First-principles data

## Ge3Si (space group C2/m, No. 12), -1.6% biaxial strain in the (100) plane
Tersoff (force field) results
remark: without LO-TO splitting
highest optical phonon frequency at Γ: 506 cm-1

## rock-salt BaO (space group Fm-3m)
DFT-PBE results
remark: doubtful; without LO-TO splitting
highest optical phonon frequency at Γ: 73 cm-1
experiment: highest zone-centre phonon 146 cm⁻¹ (infrared TO mode)

## hcp Cu (space group P6_3/mmc, No. 194), at 3 GPa
PET-OMAD-S (machine-learned potential) results
remark: without LO-TO splitting
highest optical phonon frequency at Γ: 267 cm-1

## GeSiO4 (space group Cmmm, No. 65), -2% uniaxial strain along [100]
DFT-PBEsol results
remark: without LO-TO splitting
highest optical phonon frequency at Γ: 896 cm-1

## β-tridymite SiO2 (space group P6_3/mmc, No. 194), +1.6% uniaxial strain along [0001]
DFT-PBEsol results
remark: without LO-TO splitting
highest optical phonon frequency at Γ: 1233 cm-1
experiment: unstrained SiO2 (P42/mnm): highest zone-centre phonon 966.2 cm⁻¹ (Raman)

## BAlN2 (space group P3m1, No. 156)
DFT-PBEsol results
remark: without LO-TO splitting
highest optical phonon frequency at Γ: 1140 cm-1

## LiAsI4 (space group C2/m, No. 12)
PBE+D3(BJ) results
remark: without LO-TO splitting
highest optical phonon frequency at Γ: 258 cm-1

## MoSe2, sheet, +0.5% biaxial strain in its plane
GFN1-xTB (tight binding) results
remark: without LO-TO splitting
highest optical phonon frequency at Γ: 300 cm-1